{"compound": "Ce₃FeSn", "space_group": "Pm3̄m, no. 221", "method": "PET-OMat-S (machine-learned potential)", "formation energy from the elements [eV per atom]": -0.36}
{"compound": "C₅H₄N₂O₃S₂", "space_group": "P1̄, no. 2", "measured": "volume = 11.38 Å³/atom (293 K, diffraction)", "method": "rVV10", "cell volume per atom [Å3/atom]": 10.9}
{"compound": "Ni₂Cu", "space_group": "P3̄m1, no. 164", "system": "-1.5% (0001) biaxial strain", "method": "EAM (force field)", "cell volume per atom [Å3/atom]": 10.9}
{"compound": "AgZnAlSe3", "space_group": "Cc", "method": "r2SCAN", "formation energy from the elements [eV per atom]": -0.76}
{"compound": "Sn₃GeSi₂", "space_group": "C222, no. 21", "method": "LDA", "remark": "doubtful: it includes the strain energy of another functional's geometry", "E − E(I4̄m2 ordering) [meV per atom]": -0.120}
{"compound": "VPtS₂Se₂", "space_group": "Pm, no. 6", "method": "r2SCAN+D3(BJ)", "net spin moment [μB/atom]": 0.17}
{"compound": "N", "space_group": "P6₃/mmc, no. 194", "system": "-2% (0001) biaxial strain", "measured": "N2 (Pa-3): optical gap = 8.5 eV (film, 6 K, VUV absorption)", "method": "DD-r2SCANH", "calculated minimum direct band gap [eV]": 14.44}
{"compound": "ScTi₂Cr₃", "space_group": "P4/mmm, no. 123", "method": "PBEsol+SOC", "remark": "not the ground state", "net spin moment [μB/atom]": 0.85}
{"compound": "PbLaAgSe₃", "space_group": "P2₁/m, no. 11", "method": "WC", "remark": "doubtful: it includes the strain energy of another functional's geometry", "formation energy from the elements [eV per atom]": -0.99}
{"compound": "YZnSn", "space_group": "P63/mmc", "system": "-0.5% biaxial strain in the (0001) plane", "method": "r2SCAN", "remark": "doubtful", "E(ε) − E(0) [meV per atom]": 0.398}
{"compound": "WNb₂O₆", "space_group": "C222, no. 21", "method": "MACE-MPA-0 (machine-learned potential)", "remark": "without LO-TO splitting", "highest Γ-point phonon frequency [1/cm]": 684}
{"compound": "NiCu3O6", "space_group": "Cmmm", "method": "CHGNet 0.3.0 (machine-learned potential)", "cell volume per atom [Å3/atom]": 10.0}
{"compound": "Ba2SrZr2TiO9", "space_group": "P-3m1", "system": "on the lattice of Ba2SrZr2PbO9", "method": "mTASK", "electron band mass [m₀]": 0.83}
{"compound": "CSe₂", "space_group": "P4₂/mnm, no. 136", "method": "optPBE-vdW", "cell volume per atom [Å3/atom]": 32.8}
{"compound": "Co₃Ni₂Si₅", "space_group": "P4/mmm, no. 123", "method": "HSE06", "net spin moment [μB/atom]": 0.28}
{"compound": "La₅Ga₄", "space_group": "C2/m, no. 12", "system": "lattice fixed to that of La₅Si₄", "method": "HSE06", "electronic density of states near the Fermi level (within about 0.2 eV) [states/eV per atom]": 0.611}